DFT results

PET-MAD-S 1.6+D3(BJ) (machine-learned potential) gives WSTe (#187) an atomic volume of 21.2 Å³/atom.

vdW-DF predicts that YTaO4 (yttrium tantalate) (#115) has an atomic volume of 12.1 Å³/atom. Measurements on YTaO4 (P2/c) find a volume of 12.22 Å³/atom (diffraction).

DFT (PBEsol) gives CoNiAl3 (#160) an atomic volume of 13.3 Å³/atom.

DFT (PBE) gives ordered Ta0.5Nb0.5Mo (#47) an atomic volume of 16.9 Å³/atom.

DFT (PBEsol) predicts that K3Sb (P63/mmc) has an atomic volume of 41.5 Å³/atom. Experimentally, it has a volume of 42.02 Å³/atom (diffraction).

GFN1-xTB (tight binding) predicts that B4N3P (#187) (remark: doubtful: it relaxed to a cell whose proportions differ from the given one's by over 8%) has an atomic volume of 10.5 Å³/atom.

DFT (PBEsol) predicts that alpha-magnesium sulfate (uniaxial strain ε = +1.6% along [010]) has an atomic volume of 11.2 Å³/atom. Experimentally, unstrained MgSO4 (Cmcm) has a volume of 11.03 Å³/atom (300 K, diffraction).

MACE-MPA-0+D3(BJ) (machine-learned potential) gives SnCdO2 (Pm) (at 16 GPa) an atomic volume of 13.1 Å³/atom.

MACE-MPA-0 (machine-learned potential) predicts that LaLuAl2O6 (#164) (ε_biax = +1.5% in the (11-20) plane) has an atomic volume of 12.6 Å³/atom.

SevenNet-l3i5+D3(BJ) (machine-learned potential) gives Y2GeSiO7 (#8) an atomic volume of 13.7 Å³/atom.

r²SCAN+rVV10 gives rock-salt tin monosulfide an atomic volume of 24.1 Å³/atom. Measurements on it find a volume of 24.39 Å³/atom (diffraction).

rev-vdW-DF2 gives TiTaWN3 (#6) (at 4.5 GPa) an atomic volume of 10.0 Å³/atom.